Computed values

## Tl5Br2Cl3 (C2/m)
DFT-HSE06 results
calculated bandgap: 2.83 eV

## Eu2CuTe4 (P-4m2)
DFT-HSE06 results
calculated bandgap: 0.00 eV

## ScHBr2 (P63/mmc)
DFT-HSE06 results
calculated bandgap: 3.53 eV

## Rb3Ca2Br3Cl4 (Immm)
DFT-HSE06 results
calculated bandgap: 5.69 eV

## Cm2S3 (Pnma)
DFT-r2SCAN results
calculated bandgap: 0.93 eV

## LiSrPuCl6 (P-31c)
r²SCAN+U results
calculated bandgap: 2.04 eV

## Ra2MnCl6 (P21/c)
DFT-HSE06 results
calculated bandgap: 5.29 eV

## Cs2GeTeS2 (C2/m)
DFT-HSE06 results
calculated bandgap: 2.52 eV

## AuIn7 (Fm-3m)
DFT-r2SCAN results
calculated bandgap: 0.00 eV

## lanthanum orthoniobate (Cmc21)
DFT-HSE06 results
calculated bandgap: 4.42 eV
expt.: LaNbO4 (C2/c): optical gap = 4.35 eV (from a fit that allows for excitons, at an unstated temperature, by diffuse reflectance, on a powder)

## FeNi4Zn (C2/m)
DFT-r2SCAN results
calculated bandgap: 0.00 eV

## Rb2TlTaO4 (I-4)
DFT-HSE06 results
calculated bandgap: 3.77 eV